DFT results

| formula | symmetry | theory | computed band gap [eV] | expt. |
|---|---|---|---|---|
| Tl2HgTiTe4 | I-42m, #121 | DFT-HSE06 | 1.33 | - |
| Tl3TaS4 | I-42d | DFT-r2SCAN | 2.67 | Tl3TaS4 (I-43m): band gap = 2.7 eV (optical absorption edge) |
| LaCd3As3 | P63/mmc, #194 | DFT-r2SCAN | 0.62 | - |
| CuTiF6 | P4/mmm, #123 | DFT-HSE06 | 1.53 | - |
| K2Hg6S7 | P-421m, #113 | HSEsol | 2.01 | band gap = 1.51 eV |
| LiRu2Si2 | I4/mmm, #139 | DFT-r2SCAN | 0.00 | - |
| LiNbN2 | P2/c | r2SCAN+rVV10 | 1.33 | - |
| Hf2As4O13F2 | C2 | an optimally tuned hybrid with spin-orbit coupling | 8.11 | - |